First-principles data

trigonal Pb3P2As4Cl4 (space group P3m1) by PET-OMAD-S (machine-learned potential) (remark: doubtful: it includes the strain energy of another functional's geometry) => formation enthalpy -0.10 eV atom⁻¹
L10 NiFe by DFT (LDA) => total magnetic moment per atom 1.47 μB per atom; vs measured: Fe0.5Ni0.5 (alloy, Fm-3m): saturation moment per atom 1.69 μB (experimental value quoted from Swartzendruber et al.)
NbAsO5 (space group P4/nmm), +1% uniaxial strain along [110] by DFT (PBE) (remark: doubtful) => hole effective mass (harmonic mean over directions) 2.101 m0
trigonal AlB5N3P3 (space group P3m1) by DFT (r2SCAN) => DOS within ~0.4 eV of EF 0.100 states/eV per atom
hexagonal Ti3FeCo8 (space group P63mc) by DFT (PBE) => largest on-site spin moment 2.170 μ_B
monoclinic FeCo2Ni (space group C2/m) by DFT (PBEsol) => formation enthalpy 0.06 eV atom⁻¹
rhombohedral SrHfO3 (space group R3m), in the unit cell of SrTiO3 by DFT (PBEsol) => lowest q = 0 optical phonon frequency ν_opt (minus sign if imaginary) -111.7 1/cm, direction-averaged optical dielectric constant 4.471, isotropically averaged refractive index n(λ → ∞) 2.115, ne − no -0.004
monoclinic Ga3AsSb2 (space group Cc), Cc-type ordering by DFT (PBEsol) => energy relative to the Imm2 ordering -2.058 meV/atom
AlBN2 (space group P-4m2), +1% biaxial strain in the (100) plane by DFT (PBE) (remark: without LO-TO splitting) => highest-frequency Γ mode without LO–TO splitting 914 1/cm
cubic Cs (space group Im-3m) by AM05 => DOS within ~0.2 eV of EF 1.290 states/eV per atom, average band velocity magnitude at EF 5.468 10⁵ m/s
fluorite-type Al2Cu (space group Fm-3m) by PBE+D3(BJ) (remark: doubtful: it includes the strain energy of another functional's geometry) => formation enthalpy -0.13 eV atom⁻¹; vs measured: Al2Cu (I4/mcm): formation enthalpy -9.75 kcal/mol, or -0.141 eV/atom (298 K)
trigonal Cd3SnS2Se2 (space group P3m1) by DFT (PBE) (remark: without LO-TO splitting) => highest-frequency Γ mode without LO–TO splitting 254 1/cm
tetragonal WMoO6 (space group P4/n) by revPBE (remark: doubtful) => electron effective mass 0.24 m0
monoclinic NbWO4 (space group P21/c) by DFT (PBEsol) => DOS within ~0.4 eV of EF 0.933 states/eV per atom
cubic RbPbBr3 (space group Pm-3m) by DFT (PBEsol) => atomic volume 40.5 Å³/atom
wurtzite CdSe, +0.8% (0001) biaxial strain by PET-MAD-S 1.6 (machine-learned potential) => lowest q = 0 optical phonon frequency ν_opt (minus sign if imaginary) 38.17 1/cm
rhombohedral Nb2CSi (space group R-3m) by DFT (r2SCAN) => DOS within ~0.2 eV of EF 0.596 states/eV per atom, average band velocity magnitude at EF 4.656 10⁵ m/s
MoReS4, 2D sheet by DFT (PBEsol) => lattice constant a 3.084 Å, length of lattice vector b 5.457 Å, mean nearest-neighbour distance 2.377 Å, thickness between the outermost atoms 3.293 Å, min. S–1NN distance 2.362 Å, longest S–neighbour distance in the first coordination sphere 2.440 Å
tetragonal TiRhCoAl (space group P4mm) by DFT (PBE) => atomic volume 13.4 Å³/atom
monoclinic Cd2Bi2S4IBr (space group Cm), +1.2% (001) biaxial strain by DFT (r2SCAN) => longest Cd–neighbour distance in the first coordination sphere 2.972 Å, (001) out-of-plane strain -1.095 %
tetragonal Hg2ZnN2 (space group I4/mmm), in the unit cell of Cd2ZnN2 by DFT (PBE) => DOS within ~0.2 eV of EF 0.217 states/eV per atom
NbW3S2Se6 (space group Cm), -0.8% biaxial strain in the (001) plane by DFT (PBE) (remark: doubtful: the average over energy may be far from the value at the Fermi level itself, and can even change the other way) => DOS within ~0.4 eV of EF 0.270 states/eV per atom
tetragonal Th3Si2 (space group P4/mbm), +2% (100) biaxial strain by DFT (PBEsol) => atomic volume 25.3 Å³/atom; vs measured: unstrained Th3Si2 (P4/mbm): volume 25.50 Å³/atom (diffraction)
ZrNbN2 (space group P-6m2), +1.5% biaxial strain in the (0001) plane by DFT (PBE) => (0001) out-of-plane strain -0.757 %